Calculated properties

compound & space group & method & theoretical electronic band gap [eV] & measured \\
\hline
HgAs & R-3m, no. 166 & r2SCAN+rVV10 & 0.39 & - \\
RbUTeSe & R3m, no. 160 & DFT-HSE06 & 1.08 & - \\
NbVO4 & C2/c & r2SCAN+U & 1.05 & - \\
K4Cm2(CO3)3F4 & C2, no. 5 & DFT-HSE06 & 6.14 & - \\
wurtzite indium monoantimonide & P6_3mc, no. 186 & GW (G0W0 from HSE06) & 0.39 & InSb (ZnS type, F-43m): band gap 0.17 eV (298 K) \\
Y2SnSe4 & Fd-3m, no. 227 & DFT-HSE06 & 1.74 & - \\
Li2AgRuF8 & Cmmm, no. 65 & DFT-HSE06 & 1.35 & - \\
rock-salt lithium chloride & - & DFT-r2SCAN & 7.29 & band gap 9.4 eV \\